Formula  Symmetry  System  Theory  Remark  Result  observed
orthorhombic CaCl2(0 1 0)  Pnnm  t_film = 16.0 Å  DFT (r2SCAN)  -  ionization energy 8.1 eV  -
tohdite (HAl5O8)  -  neutral missing O atom (site 3 of 4), 28-atom host supercell, chemical potentials taken from the elemental phases  DFT (LDA)  doubtful: it includes the strain energy of another functional's geometry  defect formation energy 7.4 eV  -
MgBC(11-20)  P-6m2  t_film = 10.0 Å  DFT (PBEsol)  -  computed band gap 0.0 eV  -
RbPbI3  Pnma  -  HSE06@PBE  -  computed band gap 3.0 eV  -
MoRu(11-20)  P-6m2  t_film = 6.9 Å  DFT (PBE)  -  mean distance to the nearest neighbour 2.604 Å; distance between the film's outermost nuclei 5.335 Å; shortest distance between two atoms 2.575 Å  -
LaYB4C4  P4/m  -  DFT (PBEsol)  -  density 4.959 g/cm³; mean distance to the nearest neighbour 1.769 Å; lattice constant a 5.364 Å; lattice constant c 3.713 Å; mean distance from Y to its 16 nearest neighbours 2.752 Å; mean distance from La to its 16 nearest neighbours 2.774 Å  -
Sn  -  (110) film, about 12 Å thick, with In for the outermost Sn  DFT (PBEsol)  -  work function 3.9 eV  -
CoCuAl2  P4/mmm  Cd substitutional on Al, 1 in every 16 substituted  DFT (PBE)  doubtful: it includes the strain energy of another functional's geometry  substitution energy 1.5 eV  -
pyrolusite (MnO2)  -  (1 0 0) surface plane, t_film = 6.7 Å  PW91  not the ground state  computed band gap 0.0 eV  bulk MnO2 (β, P42/mnm): band gap 0.26 eV
AlN  -  Ge substitutional on Al, 1 in every 24 substituted  DFT (PBEsol)  -  computed widest gap near the Fermi level 3.399 eV; computed gap between filled and empty levels 0.000 eV  undoped AlN (adamantine, P63mc): band gap 6.2 eV (300 K)
BAlN2  Pmn21  (010) surface, 15.1 Å film  DFT (r2SCAN)  -  ionization energy 4.8 eV  -
MnP-type PdSi  Pnma  (100) surface, 8.3 Å film  PET-OMAD-S (machine-learned potential)  -  surface energy 1.7 J/m2  -
β-Si3N4(0001)  -  t_film = 7.3 Å  PET-OMAD-S (machine-learned potential)  -  surface energy 2.8 J/m2  Si3N4 (phase not stated): mean surface energy 1.8 J/m² (powder, clean, not oxidised)
Zn2Sc3GaO8  R-3m  -  DFT (PBE)  -  mean electron mass 0.32 m_e  -
Bi5Sb3  R3m  As substitutional on Sb, 1 in every 12 substituted  DFT (r2SCAN)  -  computed gap between filled and empty levels 0.000 eV  -
Al2TeSe  R3m  sheet, 3 layers  HSE03  doubtful  ionization energy 5.1 eV  -
KTaO3  Pm-3m  Ba substituting for K, 25% Ba  RPBE  doubtful  net spin moment of the cell 0.499 μB; largest spin moment on one atom 0.104 μB  -
Ga2AlP3  Imm2  (100) surface, 7.7 Å film  DFT (PBEsol)  -  surface energy 0.9 J/m2  -
Sc2O3  R-3c  -  rigid-ion Morse (force field)  -  volume 12 Å³/atom  Sc2O3 (Ia-3): volume 11.92 Å³/atom (diffraction)
Be24HfMn  C2/m  neutral missing Be atom (site 1 of 10), 26-atom host supercell, chemical potentials taken from the elemental phases  MACE-MPA-0 (machine-learned potential)  -  defect formation energy 1.9 eV  -
GaSb  -  Te substitutional on Sb, 1 in every 16 substituted  DFT (PBEsol)  -  computed gap between filled and empty levels 0.000 eV  -
24R-SiC  R3m  -  DFT (LDA)  -  lattice constant a 3.067 Å; lattice constant c 60.18 Å  a = 3.073, c = 52.78 Å (21R, 300 K)
Sr2PdO3(0 0 1)  Immm  t_film = 6.4 Å  DFT (PBEsol)  -  electron affinity 2.6 eV  -
Cs2ZrI6  Fm-3m  Ba substituting for Cs, 12.5% Ba  DFT (PBEsol)  -  net spin moment of the cell 0.999 μB; largest spin moment on one atom 0.223 μB  -
AlB3P2As2(11-20)  R3m  t_film = 6.8 Å  PBE+D3(BJ)  -  electron affinity 4.5 eV  -
InSb  -  (110) film, about 12 Å thick, with P for the outermost Sb  DFT (r2SCAN)  -  computed band gap 0.5 eV  -
Cs2LiGaCl6  R-3m  -  r2SCAN+D3(BJ)  doubtful: it includes the strain energy of another functional's geometry  energy of formation -2.0 eV/atom  -
Fe2CoPt2Mn3  C2/m  -  RPBE  -  net moment 2.3 μB/atom  -
HfZrTi2O8  P2  -  hybrid DFT (HSE06)  doubtful: it includes the strain energy of another functional's geometry  energy of mixing from ZrTiO4 and HfTiO4 in the P2/c structure 0.183 meV/atom  -
Al2AsP(0 1 0)  Pmc21  t_film = 6.8 Å  HSE06@PBE  -  computed smallest direct gap 2.349 eV  -
AuCuBi  P4/nmm  (100) surface, 6.3 Å film  DFT (PBEsol)  -  computed band gap 0.0 eV  -
TaSTe  I-4m2  neutral S vacancy, 24-atom cell  DFT (LDA)  doubtful  density of states within about 0.4 eV of the Fermi level 0.645 states/eV per atom  -